Pr4CuS3 (R-3m) was studied in r2SCAN meta-GGA (remark: 4f moments left out), where its net spin moment equals 0.00 μ_B/atom. Sn3Fe (Cmce) was studied in r2SCAN meta-GGA, where its net spin moment equals 0.56 μ_B/atom. Fe5SiB2 (I4/mcm) was studied in r2SCAN meta-GGA, where its net spin moment equals 1.41 μ_B/atom. As measured, it has a net moment of 1.13 μB/atom (at 5 K, from the magnetisation in 5 T, on a polycrystal). Within r2SCAN meta-GGA, HfMoAl (Cmcm) is found to have a net spin moment of 0.00 μ_B/atom. MgV47N24 (Cm) was studied in r2SCAN meta-GGA, where its net spin moment equals 0.00 μ_B/atom. Within r2SCAN+rVV10, AlIn2P3 (I-4m2) is found to have a net spin moment of 0.00 μ_B/atom. Within r2SCANh, Ga8Zn12Cd3HgAg8S32 (P1) is found to have a net spin moment of 0.00 μ_B/atom. Within r2SCAN+rVV10, Hg5TeSe4 (R3m) is found to have a net spin moment of 0.00 μ_B/atom. CeRbTe2 (R-3m) was studied in r2SCAN meta-GGA, where its net spin moment equals 0.00 μ_B/atom. Within vdW-DF3-opt2, Al2HgSe2 (R-3m) is found to have a net spin moment of 0.00 μ_B/atom. LaSbSe (Pnma) was studied in r2SCAN meta-GGA, where its net spin moment equals 0.00 μ_B/atom. Sn3Ru2La3 (C2/m) was studied in r2SCAN meta-GGA, where its net spin moment equals 0.00 μ_B/atom. Within r2SCAN+rVV10, Na6LiBa2 (P-3m1) is found to have a net spin moment of 0.00 μ_B/atom. Sr2Ni2GeN (Immm) was studied in r2SCAN+rVV10 (remark: the magnetic order is undecided), where its net spin moment equals 0.18 μ_B/atom. Zn2Pd2Sr3P4 (P-3m1) was studied in r2SCAN meta-GGA, where its net spin moment equals 0.00 μ_B/atom. Within r2SCAN+rVV10, diamond-cubic germanium is found to have a net spin moment of 0.00 μ_B/atom.